orthorhombic intermetallic Hf3In2Ga (Pbcm)
functional: r2SCAN
volume per atom: 21 Å³ per atom

tetragonal Ag2OF2 (I-4m2)
functional: HSE06
theoretical VBM–CBM gap: 1.5 eV

hexagonal lanthanum iron silicide LaFeSi (P-6m2)
functional: r2SCAN
enthalpy of formation: -0.4 eV/atom

orthorhombic chromium germanide Cr5Ge (Cmmm)
functional: r2SCAN
largest atom-resolved magnetic moment: 2.97 μ_B
net magnetization: 0.00 T
Fermi-level spin polarization magnitude: 0.00 %
ferromagnetic stabilization energy relative to the lowest competing magnetic order: -197 meV per magnetic atom

orthorhombic yttrium cobalt tin oxide Y2CoSnO6 (Pmc21)
functional: r²SCAN+U+rVV10
enthalpy of formation: -2.8 eV/atom

trigonal SeO (P3121)
functional: r²SCAN+rVV10
enthalpy of formation: -0.4 eV/atom

β-brass (CuZn) (Pm-3m)
functional: r2SCAN
modulus of rigidity: 40.1 GPa
modulus of elasticity: 110 GPa
observed: shear modulus = 36.9 GPa (298 K, Hill average of single-crystal elastic constants, ultrasonic); CuZn (bcc): Young's modulus = 98.067 GPa (polycrystal)

tetragonal intermetallic CrNi2Ir (P4/mmm)
functional: r2SCAN
ρ: 12.53 g/cm^3
formation energy with respect to competing phases: 51 meV atom⁻¹
cohesive energy per atom: 5.05 eV/atom
electronic density of states at the Fermi level N(EF): 1.00 per eV per atom

trigonal AlFe3Mg7Ag7O3F27 (P3)
functional: r2SCAN
ρ: 4.84 g/cm^3
formation energy with respect to competing phases: 33 meV atom⁻¹
cohesive energy per atom: 4.42 eV/atom

orthorhombic tantalum molybdenum oxide TaMoO (Cmc21)
functional: r2SCAN
remark: the magnetic order is undecided
net magnetic moment μ: 0.1 μB/atom

tetragonal magnesium antimonide Mg3Sb2(101) slab (P42/nmc)
functional: r2SCAN
ionisation energy: 4.4 eV
observed: Mg3Sb2 (P-3m1): ionisation energy = 3.8 eV (photoemission threshold)

tetragonal lanthanum manganese nickel silicide LaMnNiSi2 (P4/nmm)
functional: r2SCAN
ρ: 5.89 g/cm^3
formation energy with respect to competing phases: -12 meV atom⁻¹
cohesive energy per atom: 4.95 eV/atom
electronic density of states at the Fermi level N(EF): 0.46 per eV per atom

rhombohedral copper ruthenium oxide CuRuO3 (R3c)
functional: r2SCAN
largest atom-resolved magnetic moment: 1.14 μ_B
net magnetization: 0.68 T
Fermi-level spin polarization magnitude: 100 %
ferromagnetic stabilization energy relative to the lowest competing magnetic order: 13 meV per magnetic atom

NbP2Se6 (P1)
functional: r²SCAN+rVV10
largest atom-resolved magnetic moment: 0.62 μ_B
net magnetization: 0.05 T
ferromagnetic stabilization energy relative to the lowest competing magnetic order: 2 meV per magnetic atom

rhombohedral gallium aluminum arsenide Ga4AlAs5 (R3m)
functional: HSE06
theoretical VBM–CBM gap: 1.5 eV
observed: Al0.2Ga0.8As (alloy, F-43m): band gap = 1.76 eV (film, low temperature, -400 mV bias, photocurrent onset)

monoclinic sodium ruthenium oxide Na5RuO4 (C2/m)
functional: r2SCAN
bulk modulus: 60 GPa

LiZnAsSe4 (I-4)
functional: HSEsol
volume per atom: 25 Å³ per atom

monoclinic CuMnC2O6 (P2/c)
functional: r²SCAN+U
bulk modulus: 109 GPa

trigonal chromium oxide Cr2O3 (P321)
functional: r²SCAN+U
bulk modulus: 228 GPa
observed: Cr2O3 (R-3c): bulk modulus = 231 GPa (powder, X-ray diffraction under hydrostatic compression)

orthorhombic lanthanum hafnium arsenide LaHf3As4 (Pbam)
functional: r²SCAN+rVV10
net magnetic moment μ: 0.0 μB/atom

monoclinic lithium chromium rhenium fluoride LiCr2Re2F15 (C2/c)
functional: r²SCAN+U
enthalpy of formation: -2.7 eV/atom

triclinic zinc palladium vanadium oxide ZnPdV2O6 (P1)
functional: r²SCAN+U
ρ: 5.71 g/cm^3
formation energy with respect to competing phases: 58 meV atom⁻¹
electronic density of states at the Fermi level N(EF): 0.09 per eV per atom

triclinic strontium manganese platinum telluride SrMn2PtTe6 (P1)
functional: r2SCAN
enthalpy of formation: -0.7 eV/atom

orthorhombic intermetallic RuIrSn6 (Cmce), non-spin-polarized
functional: r2SCAN
volume per atom: 22 Å³ per atom